First-principles data

Q: What does HSE06 give for defect chalcopyrite cadmium aluminum selenide (space group I-4)?
A: The calculated least direct gap is 3.09 eV.
In experiments on it, the band gap is 3.07 eV (single crystal, 85 K, transmittance and reflectance).

Task: estimate the r2SCAN result for trigonal Cu2K6Sb7Sn5 (space group P3m1) (NSP calculation).
Answer: formation energy -0.34 eV per atom

Task: estimate the DD-r2SCANH with spin-orbit coupling result for palmierite-type tristrontium phosphate.
Answer: calculated band gap 9.56 eV

Task: estimate the r2SCAN result for cubic Hf2HgMo (space group Fm-3m) (NSP calculation).
Answer: bulk modulus 153 GPa

Task: estimate the r2SCAN result for orthorhombic lithium metaborate (LiBO2) (space group Cmc21).
Answer: volume 6.9 Å³ per atom
As measured, LiBO2 (P21/c) has a volume of 9.26 Å³/atom (diffraction).

Q: What does r2SCAN+rVV10 give for cubic Ba2Rb2Te3 (space group I213)?
A: The static dielectric constant is 10.9.

Q: What does PBE give for orthorhombic Ga2Zr (space group Cmmm)?
A: The shear modulus is 64 GPa and the Young's modulus is 158 GPa.

Q: What does r2SCAN+D4 give for LuAc3Te6 (space group R-3c)?
A: The density is 7.65 g/cm³ and the energy above competing phases is 74 meV/atom.

Q: What does r2SCAN+U give for CrMo2O5 (space group P-1)?
A: The calculated band gap is 1.04 eV.

Q: What does PBE give for monoclinic KP2S7V (space group C2)?
A: The formation energy is -0.60 eV per atom.

Q: What does r2SCAN+rVV10 give for ecandrewsite (zinc metatitanate)?
A: The volume is 10.2 Å³ per atom.

Task: estimate the r2SCAN result for ScZr6In (space group Pmmn).
Answer: bulk modulus 90 GPa